Calculations on MgCoO2 (P3m1) with rigid-ion Morse (force field) (remark: not the ground state) yield a G_Hill of 31.42 GPa, an aggregate Young's modulus Y (VRH) of 86.55 GPa, an elastic constant C11 of 170.6 GPa, an elastic constant C12 of 111.3 GPa, an elastic constant C13 of 98.66 GPa and an elastic constant C33 of 124.2 GPa. Calculations on Co3NiGeSi3 (R3) with SevenNet-l3i5 (machine-learned potential) yield a G_Hill of 62.51 GPa, an aggregate Young's modulus Y (VRH) of 170.2 GPa, an elastic constant C11 of 295.3 GPa, an elastic constant C12 of 162.8 GPa, an elastic constant C13 of 156.7 GPa and an elastic constant C33 of 296.3 GPa. Calculations on cubic perovskite strontium stannate with rigid-ion Morse (force field) yield a G_Hill of 92.95 GPa, an aggregate Young's modulus Y (VRH) of 232.4 GPa, an elastic constant C11 of 288.3 GPa, an elastic constant C12 of 88.62 GPa, an elastic constant C44 of 88.62 GPa and a ν_VRH of 0.250. Calculations on Cd2Zn2Se3Te (Pmm2) with PET-MAD-S 1.6 (machine-learned potential) yield a G_Hill of 20.54 GPa and an aggregate Young's modulus Y (VRH) of 54.22 GPa. Calculations on In3PAsSb (Pm) with MACE-MPA-0 (machine-learned potential) yield a G_Hill of 19.55 GPa, an aggregate Young's modulus Y (VRH) of 51.88 GPa, a ν_VRH of 0.327, a Vickers hardness (empirical model) of 2.952 GPa, a polycrystalline longitudinal sound velocity of 3.834 km s⁻¹ and a transverse elastic wave velocity in the polycrystal of 1.945 km s⁻¹. With SevenNet-0 (machine-learned potential), we obtain for RuCo2Ni2Si10 (R-3m) a G_Hill of 18.20 GPa, an aggregate Young's modulus Y (VRH) of 52.71 GPa, an elastic constant C11 of 187.6 GPa, an elastic constant C12 of 149.6 GPa, an elastic constant C13 of 158.8 GPa and an elastic constant C33 of 217.9 GPa. Calculations on Al3N2P (Imm2) with LDA yield a G_Hill of 81.87 GPa, an aggregate Young's modulus Y (VRH) of 208.2 GPa, a ν_VRH of 0.271, a Vickers hardness (empirical model) of 12.36 GPa, a polycrystalline longitudinal sound velocity of 9.300 km s⁻¹ and a transverse elastic wave velocity in the polycrystal of 5.211 km s⁻¹. Calculations on Zn2SSe (P-4m2) with PBEsol yield a G_Hill of 26.54 GPa, an aggregate Young's modulus Y (VRH) of 71.64 GPa, an elastic constant C11 of 120.0 GPa, an elastic constant C12 of 46.29 GPa and an elastic constant C13 of 69.56 GPa. With MACE-MPA-0 (machine-learned potential), we obtain for RbMg4YAs4 (P2/m) a G_Hill of 30.45 GPa and an aggregate Young's modulus Y (VRH) of 75.63 GPa. Calculations on Mg3ZnO4 (C2/m) with MACE-MPA-0 (machine-learned potential) yield a G_Hill of 96.80 GPa and an aggregate Young's modulus Y (VRH) of 240.1 GPa. With EAM (force field), we obtain for FePd3 (P4/mmm) (remark: not the ground state) a G_Hill of 54.06 GPa, an aggregate Young's modulus Y (VRH) of 147.9 GPa, an elastic constant C11 of 280.6 GPa, an elastic constant C12 of 124.3 GPa, an elastic constant C13 of 166.3 GPa and an elastic constant C33 of 209.2 GPa. Calculations on Ga7P4As3 (R3) with PET-MAD-S 1.6 (machine-learned potential) yield a G_Hill of 44.96 GPa, an aggregate Young's modulus Y (VRH) of 111.3 GPa, an elastic constant C11 of 138.3 GPa, an elastic constant C12 of 41.19 GPa, an elastic constant C13 of 32.13 GPa and an elastic constant C33 of 148.0 GPa. With r2SCAN+rVV10+SOC, we obtain for LaIn2N3 (P-3m1) a G_Hill of 68.30 GPa, an aggregate Young's modulus Y (VRH) of 179.2 GPa, an elastic constant C11 of 258.1 GPa, an elastic constant C12 of 115.3 GPa and an elastic constant C13 of 99.37 GPa. Calculations on InGa4P2Sb3 (R3m) with PET-OMat-S (machine-learned potential) yield a G_Hill of 29.86 GPa, an aggregate Young's modulus Y (VRH) of 74.85 GPa, an elastic constant C11 of 95.18 GPa, an elastic constant C12 of 31.84 GPa, an elastic constant C13 of 23.61 GPa and an elastic constant C33 of 106.6 GPa. Calculations on Ta6ZrC7 (Immm) with PET-OMAD-S (machine-learned potential) yield a G_Hill of 155.7 GPa, an aggregate Young's modulus Y (VRH) of 396.8 GPa, a ν_VRH of 0.274, a polycrystalline longitudinal sound velocity of 6.109 km s⁻¹, a transverse elastic wave velocity in the polycrystal of 3.406 km s⁻¹ and a Debye temperature (elastic) of 505.5 K. With SevenNet-l3i5 (machine-learned potential), we obtain for CrCoB2 (Pmn21) a G_Hill of 98.36 GPa and an aggregate Young's modulus Y (VRH) of 260.8 GPa. Calculations on Nb2WO6 (P42/mnm) with PET-OMat-S (machine-learned potential) yield a G_Hill of 60.58 GPa, an aggregate Young's modulus Y (VRH) of 167.0 GPa, an elastic constant C11 of 316.7 GPa, an elastic constant C12 of 217.4 GPa, an elastic constant C13 of 174.9 GPa and an elastic constant C33 of 298.4 GPa. With SevenNet-0 (machine-learned potential), we obtain for NbCr2Ta3C6 (P3) a G_Hill of 52.22 GPa, an aggregate Young's modulus Y (VRH) of 145.1 GPa, an elastic constant C11 of 269.1 GPa, an elastic constant C12 of 196.2 GPa, an elastic constant C13 of 168.7 GPa and an elastic constant C33 of 380.6 GPa. Calculations on TiW6 (Fmmm) with EAM (force field) yield a G_Hill of 128.3 GPa, an aggregate Young's modulus Y (VRH) of 330.7 GPa, a ν_VRH of 0.288, a polycrystalline longitudinal sound velocity of 5.043 km s⁻¹, a transverse elastic wave velocity in the polycrystal of 2.750 km s⁻¹ and a Debye temperature (elastic) of 361.7 K. Calculations on CsNiAs2Te7 (C2) with MACE-MPA-0 (machine-learned potential) (remark: doubtful: it relaxed to a cell whose proportions differ from the given one's by over 8%) yield a G_Hill of 3.14 GPa and an aggregate Young's modulus Y (VRH) of 8.76 GPa. Calculations on Ga3Al2N2As3 (R3m) with MACE-MPA-0 (machine-learned potential) yield a G_Hill of 31.18 GPa, an aggregate Young's modulus Y (VRH) of 83.27 GPa, an elastic constant C11 of 109.8 GPa, an elastic constant C12 of 53.48 GPa, an elastic constant C13 of 68.66 GPa and an elastic constant C33 of 190.5 GPa. Calculations on B3AlP2As2 (Cm) with PET-OMat-S (machine-learned potential) yield a G_Hill of 81.16 GPa, an aggregate Young's modulus Y (VRH) of 196.8 GPa, a ν_VRH of 0.213, a Vickers hardness (empirical model) of 12.26 GPa, a polycrystalline longitudinal sound velocity of 7.682 km s⁻¹ and a transverse elastic wave velocity in the polycrystal of 4.641 km s⁻¹. With PET-OMat-S (machine-learned potential), we obtain for PdFePt3Ni3 (P-4m2) a G_Hill of 77.16 GPa, an aggregate Young's modulus Y (VRH) of 204.2 GPa, an elastic constant C11 of 256.2 GPa, an elastic constant C12 of 169.7 GPa, an elastic constant C13 of 153.2 GPa and an elastic constant C33 of 269.4 GPa. Calculations on AuAg2Cu2In7 (P2) with PET-OMAD-S (machine-learned potential) yield a G_Hill of 9.44 GPa, an aggregate Young's modulus Y (VRH) of 27.12 GPa, a ν_VRH of 0.437, a polycrystalline longitudinal sound velocity of 3.004 km s⁻¹, a transverse elastic wave velocity in the polycrystal of 1.007 km s⁻¹ and a Debye temperature (elastic) of 125.7 K. Measurements on SnS (Pnma) find a shear modulus of 14.5 GPa (ultrasonic pulse echo), a Young's modulus of 39.6 GPa (ultrasonic pulse echo), a Poisson's ratio of 0.251 (polycrystal, 97% dense, ultrasonic longitudinal and transverse speeds), a longitudinal speed of sound of 3715 m/s (ultrasonic pulse echo) and a transverse speed of sound of 1701 m/s (ultrasonic pulse echo). With rev-vdW-DF2, we obtain for rock-salt tin monosulfide (Fm-3m) a G_Hill of 32.28 GPa, an aggregate Young's modulus Y (VRH) of 81.56 GPa, an E − E(Pnma) of 34.50 meV per atom, a ν_VRH of 0.263, a polycrystalline longitudinal sound velocity of 4.438 km s⁻¹ and a transverse elastic wave velocity in the polycrystal of 2.515 km s⁻¹. With PET-OMat-S (machine-learned potential), we obtain for Co5Ni2SiGe3 (P-6m2) a G_Hill of 57.64 GPa, an aggregate Young's modulus Y (VRH) of 155.4 GPa, an elastic constant C11 of 264.1 GPa, an elastic constant C12 of 172.5 GPa, an elastic constant C13 of 97.21 GPa and an elastic constant C33 of 275.3 GPa. With PBEsol, we obtain for Li2HgSiTe4 (I-42m) a G_Hill of 9.64 GPa, an aggregate Young's modulus Y (VRH) of 26.08 GPa, an elastic constant C11 of 42.83 GPa, an elastic constant C12 of 29.00 GPa and an elastic constant C13 of 22.68 GPa. With GFN1-xTB (tight binding), we obtain for B2NP (P-6m2) (remark: doubtful: it relaxed to a cell whose proportions differ from the given one's by over 8%) a G_Hill of 18.13 GPa, an aggregate Young's modulus Y (VRH) of 51.49 GPa, an elastic constant C11 of 402.6 GPa, an elastic constant C12 of 392.1 GPa, an elastic constant C13 of 12.01 GPa and an elastic constant C33 of 30.64 GPa. With PET-OMat-S (machine-learned potential), we obtain for Li5AlN2Te (P4/mmm) a G_Hill of 25.34 GPa, an aggregate Young's modulus Y (VRH) of 62.60 GPa, an elastic constant C11 of 61.99 GPa, an elastic constant C12 of 15.74 GPa, an elastic constant C13 of 18.18 GPa and an elastic constant C33 of 155.8 GPa. Calculations on Bi2TiAlO6 (P4/mmm) with MACE-MPA-0 (machine-learned potential) yield a G_Hill of 78.08 GPa, an aggregate Young's modulus Y (VRH) of 201.4 GPa, an elastic constant C11 of 276.5 GPa, an elastic constant C12 of 91.33 GPa, an elastic constant C13 of 118.0 GPa and an elastic constant C33 of 228.6 GPa. With SevenNet-l3i5 (machine-learned potential), we obtain for CSi3O8 (C2/m) (remark: doubtful: it relaxed to a cell whose proportions differ from the given one's by over 8%) a G_Hill of 133.4 GPa, an aggregate Young's modulus Y (VRH) of 306.0 GPa, a ν_VRH of 0.147, a polycrystalline longitudinal sound velocity of 8.898 km s⁻¹, a transverse elastic wave velocity in the polycrystal of 5.725 km s⁻¹ and a Debye temperature (elastic) of 950.9 K. Calculations on WSSe (P-3m1) with PBE+D3(BJ) yield a G_Hill of 35.23 GPa, an aggregate Young's modulus Y (VRH) of 88.12 GPa, an elastic constant C11 of 222.3 GPa, an elastic constant C12 of 47.91 GPa and an elastic constant C13 of 17.96 GPa.